Simulation summary

At the MS0 level, CaCo2Si2 in I4/mmm shows a cell volume per atom of 14.7 Å³/atom. At the MACE-MPA-0 (machine-learned potential) level, MgZrIrCo in P-43m shows a cell volume per atom of 16.2 Å³/atom. At the PET-OMat-S (machine-learned potential) level, Ta2Nb2Ir5 in Immm shows a Hill-averaged shear modulus G_H of 112.2 GPa, a Hill-averaged Young's modulus of 294.0 GPa, a Voigt-Reuss-Hill Poisson ratio ν_VRH of 0.311, a longitudinal sound speed in the polycrystalline material of 4.864 km/s, a transverse elastic wave velocity in the polycrystal of 2.549 km/s and a Debye temperature Θ_D from the average sound velocity of 335.9 K. According to GFN1-xTB (tight binding), Ag7Ge in Fm-3m (-0.5% biaxial strain in the (001) plane) has a strain energy E_s of 0.071 meV/atom and an average of the two in-plane principal stresses (tension taken as positive) of -0.218 GPa. According to mBEEF, Co7Ag in Fmm2 has a magnetization M of 1.56 μB per atom. At the r2SCAN+rVV10 level, LaMnAl6 in P4/mmm (spins ferromagnetic) (remark: doubtful: it includes the strain energy of another functional's geometry) shows an E_form of -0.27 eV atom⁻¹. According to rVV10, HfPt2Se5Te in P3m1 has a ρ_calc of 8.363 g cm⁻³, a mean distance to the closest neighbouring atom of 2.637 angstrom, an a-axis length of 3.835 angstrom, a c of 17.01 angstrom and a ⟨d_NN⟩ (Hf site, 6-fold coordination) of 2.802 angstrom. According to DFT (r2SCAN), La9Co2Sn3 in P-3m1 has an E_form of -0.51 eV atom⁻¹. At the MACE-MPA-0 (machine-learned potential) level, Pd2PtNi3 in R-3m (remark: without LO-TO splitting) shows a highest Γ-point phonon frequency of 252 cm-1. According to HLE16, C24H56BiI9N4 in P-1 (+1.5% uniaxial strain along [010]) has a hole effective mass (harmonic mean over directions) of 4.452 m0. According to DD-r2SCANH, C4HN5 in P21/c has a computed bandgap of 6.90 eV. According to DFT-PBEsol, CaMgW4O10 in Amm2 (on the lattice of CaMgV4O10) has a density of states within about 0.4 eV of the Fermi energy of 0.240 states/eV per atom. At the DFT (r2SCAN) level, LaLuCu2O4 in P-3m1 shows an elastic stiffness constant C33 of 259.0 GPa, an elastic stiffness constant C44 of 11.71 GPa, a Voigt-Reuss-Hill Poisson ratio ν_VRH of 0.386, a longitudinal sound speed in the polycrystalline material of 4.990 km/s, a transverse elastic wave velocity in the polycrystal of 2.150 km/s and a Debye temperature Θ_D from the average sound velocity of 284.8 K. At the r2SCAN+D3(BJ) level, N2O in Pnma shows an effective mass of electrons of 1.89 m0. According to HSE06+BSE, SrNb2O6 in P-31m (-0.8% biaxial strain in the (0001) plane) has an E_B of the lowest-lying direct exciton of 0.986 eV, an excitation energy of the lowest-lying bright excitonic state of 4.477 eV and a refractive index at λ = 589 nm from the Bethe–Salpeter equation of 2.199. At the DFT (LDA) level, Sn8Se5STe2 in F222 (remark: doubtful: it includes the strain energy of another functional's geometry) shows an E_form of -0.43 eV atom⁻¹. According to MACE-MPA-0 (machine-learned potential), Ba2PrRuO6 in P4/mmm has a compression modulus of 115 GPa. According to PET-OMAD-S (machine-learned potential), Y2Mn2Ga2B in C2/m has a cell volume per atom of 16.4 Å³/atom. At the r2SCAN-L level, AlB2N2P in P3m1 shows a cell volume per atom of 9.4 Å³/atom. According to r2SCANh, C16H8N2 in P-1 (at 1 GPa) has a computed direct gap E_g,dir of 2.112 eV. According to DFT (r2SCAN), TaNbS4 in P-3m1 (-2% biaxial strain in the (0001) plane) has a density of states within about 0.4 eV of the Fermi energy of 0.625 states/eV per atom. At the DFT-PBEsol level, K4HClBr2 in P2/m shows a compression modulus of 15 GPa. At the MS0 level, Ba2HgSe2F2 in P-4m2 shows a cell volume per atom of 25.1 Å³/atom. At the rVV10 level, PtSe in R-3m shows an elastic stiffness constant C13 of 41.62 GPa, an elastic stiffness constant C33 of 73.67 GPa, an elastic stiffness constant C44 of 20.03 GPa and a Voigt-Reuss-Hill Poisson ratio ν_VRH of 0.329. At the optB88-vdW level, SnS in P21/m (+1% biaxial strain in the (001) plane) shows an effective mass of electrons of 0.22 m0. In the lab, unstrained SnS (Pnma) shows an electron mass of 0.45 m_e (density-of-states, approximate). At the EV93 level, CH7P7Se4 in Pc (remark: doubtful) shows a hole effective mass (harmonic mean over directions) of 1.907 m0. According to DFT (LDA), Sc2NbB6 in P6/mmm (+3.6% shear strain between [11-20] and [1-100]) has a density of states within about 0.2 eV of the Fermi energy of 0.190 states/eV per atom. At the PET-OMAD-S (machine-learned potential) level, NbTiIr6 in P-6m2 shows an elastic stiffness constant C44 of 147.1 GPa, a Voigt-Reuss-Hill Poisson ratio ν_VRH of 0.278, a longitudinal sound speed in the polycrystalline material of 5.377 km/s, a transverse elastic wave velocity in the polycrystal of 2.981 km/s and a Debye temperature Θ_D from the average sound velocity of 406.8 K. At the TASK level, urea phase I (CH4N2O) (at 4 GPa) shows a computed direct gap E_g,dir of 7.051 eV. Experiment gives CH4N2O (P-421m) at ambient pressure an optical gap of 6.18 eV (optical data). At the DFT (r2SCAN) level, Au2InSn2 in P63/mmc (remark: doubtful) shows a density of states within about 0.2 eV of the Fermi energy of 0.342 states/eV per atom. At the PET-OMat-S (machine-learned potential) level, Hf2VGe2 in P4/mbm shows a Hill-averaged shear modulus G_H of 85.98 GPa, a Hill-averaged Young's modulus of 215.4 GPa, an elastic stiffness constant C11 of 236.9 GPa, an elastic stiffness constant C12 of 125.5 GPa, an elastic stiffness constant C13 of 87.68 GPa and an elastic stiffness constant C33 of 235.6 GPa. According to DFT-PBEsol, RbKNb2O6 in Amm2 has an E_form of -2.61 eV atom⁻¹.